r²SCAN+D3(BJ) run on TaNbS4 (P-6m2) finished: formation energy = -1.26 eV per atom
PET-MAD-S 1.6+D3(BJ) (machine-learned potential) run on Sc2In2As3F3 (C2) finished: formation energy = -1.88 eV per atom
MACE-MPA-0 (machine-learned potential) run on rhombohedral Ru2PtAl4 (R-3m) (remark: without LO-TO splitting) finished: highest zone-center phonon frequency = 342 cm⁻¹
hybrid DFT (HSE06) run on Sr3Ag2Zn2As4 (P-3m1) (remark: doubtful: it includes the strain energy of another functional's geometry) finished: formation energy = -0.83 eV per atom
DFT (PBEsol) run on tetragonal GaAl4N2As3 (I-4m2), pressure: 6 GPa finished: volume = 15.9 Å³ per atom
hybrid DFT (HSE06) run on tetragonal Nb4CrMoB4 (P4/m) finished: elastic constant C33 = 544.9 GPa, elastic constant C44 = 229.0 GPa, Poisson's ratio (Hill average) = 0.203, longitudinal speed of sound in a polycrystal = 8.399 km/s, transverse speed of sound in a polycrystal = 5.125 km/s, elastic Debye temperature = 742.9 K
DFT (PBEsol) run on rhombohedral In2Al5P5Sb2 (R3m), uniaxial [11-20] strain of +3% finished: energy relative to the unstrained cell = 6.078 meV/atom, uniaxial stress, positive in tension = 2.624 GPa
GAM run on monoclinic Y2Pt2Ga3 (C2/m) finished: volume = 19.5 Å³ per atom
hybrid DFT (HSE06) run on Cs2KYBr6 (Fm-3m), +3.6% biaxial strain in the (001) plane finished: density = 3.267 g/cm³, mean distance to the nearest neighbour = 3.119 Å, shortest distance from K to its first shell of neighbours = 3.114 Å, longest distance from K to its first shell of neighbours = 3.329 Å, strain normal to the (001) plane = -0.881 %
DFT (r2SCAN) run on orthorhombic La2Cu2Cd (Immm) finished: volume = 23.6 Å³ per atom
BLYP run on trigonal BaFeRhO6 (P312), pressure: 4.5 GPa (remark: doubtful) finished: density of states within about 0.2 eV of the Fermi level = 0.253 states/eV per atom, spin polarisation near the Fermi level = 45.99 %, largest spin moment on one atom = 1.904 μB
DFT (r2SCAN) run on orthorhombic Na2SeO4 (Cmcm), uniaxial [010] strain of -0.75% finished: lattice constant a = 5.885 Å, lattice constant b = 9.125 Å, lattice constant c = 7.084 Å, density = 3.299 g/cm³, mean distance to the nearest neighbour = 1.834 Å, shortest distance from O to its first shell of neighbours = 1.643 Å [expt.: unstrained Na2SeO4 (orthorhombic, Fddd): density = 3.213 g/cm³]
HISS run on trigonal CoPdAu2In (P3m1), uniaxial [0001] strain of +1% finished: volume = 18.5 Å³ per atom
DFT (PBEsol) run on orthorhombic Ag9Li (Pmmm) finished: volume = 16.5 Å³ per atom
HSE06+D3 run on bcc SF6 (Im-3m), at 4 GPa (remark: doubtful: the pseudopotential, basis or grid may have caused an error) finished: volume = 11.6 Å³ per atom [expt.: SF6 (C2/m) at ambient pressure: volume = 12.64 Å³/atom (diffraction)]
hybrid DFT (HSE06) run on rhombohedral MgHgSe2 (R3m) finished: theoretical smallest direct gap = 1.106 eV
MGGAC run on trigonal CsCaSbCl6 (P312) finished: mean electron effective mass = 1.51 electron masses
TPSS run on Sr2FeMoO6 (P4/mmm) (remark: doubtful) finished: theoretical band gap = 0.00 eV [expt.: Sr2FeMoO6 (double perovskite, P4/mmm): band gap = 0 eV (metallic, no gap)]
DFT (PBEsol) run on monoclinic Yb2CN2Cl2 (C2/m) finished: volume = 16.8 Å³ per atom
hybrid DFT (HSE06) run on triclinic ZnCd4S4Se (P1), uniaxial [010] strain of -1.5% finished: volume = 24.8 Å³ per atom
HSEsol run on orthorhombic CaZn2O3 (Immm) finished: lowest optical phonon at the zone centre (negative if imaginary) = -116.4 cm⁻¹
r²SCAN+D3(BJ) run on hexagonal Kr (P6_3/mmc), uniaxial [1-100] strain of -1% finished: mean electron effective mass = 0.47 electron masses [expt.: unstrained Kr (solid, Fm-3m): electron mass = 0.5 m_e (from Wannier series of methyl iodide impurity, impurity absorption spectra)]
PET-OMat-S (machine-learned potential) run on tetragonal BaPtIrSi2 (I-4m2) finished: volume = 21.3 Å³ per atom
PBEsol+DMFT run on rhombohedral Ni2Te3 (R-3m), pressure: 4.5 GPa finished: largest lasting moment of a d shell in the paramagnet = 0.030 μB, largest instantaneous moment of a d shell = 0.892 μB
hybrid DFT (HSE06) run on trigonal SrReTeO6 (P312) (remark: doubtful: the run may have ended in a false, metastable or unconverged electronic or spin state) finished: lowest optical phonon at the zone centre (negative if imaginary) = -1125 cm⁻¹
TPSSh run on monoclinic InGaAlSb3 (Cm), uniaxial [001] strain of +3% finished: theoretical band gap = 0.78 eV
PBE0 run on LuF3 (Pm-3m) finished: theoretical smallest direct gap = 9.710 eV
DFT (r2SCAN) run on rhombohedral ZnSe (R3m) finished: lattice constant a = 4.003 Å, lattice constant c = 39.34 Å, density = 5.271 g/cm³, mean distance to the nearest neighbour = 2.453 Å [expt.: ZnSe (zincblende, F-43m): density = 5.27 g/cm³]
PET-OMat-S (machine-learned potential) run on hexagonal LaCuSb (P6_3/mmc) finished: volume = 24.8 Å³ per atom
DFT (r2SCAN) run on BaZn2Si (Pmmn) finished: transverse speed of sound in a polycrystal = 2.394 km/s, elastic Debye temperature = 280.8 K
BEEF-vdW run on orthorhombic Sc8AsPBi6 (Immm), biaxially strained by +1% in the (100) plane finished: density of states within about 0.4 eV of the Fermi level = 0.318 states/eV per atom, energy relative to the unstrained cell = 1.749 meV/atom, mean in-plane stress, positive in tension = 1.031 GPa
DFT (PBEsol) run on CoPd2 (I4/mmm) finished: longitudinal speed of sound in a polycrystal = 5.390 km/s, transverse speed of sound in a polycrystal = 2.826 km/s, elastic Debye temperature = 396.9 K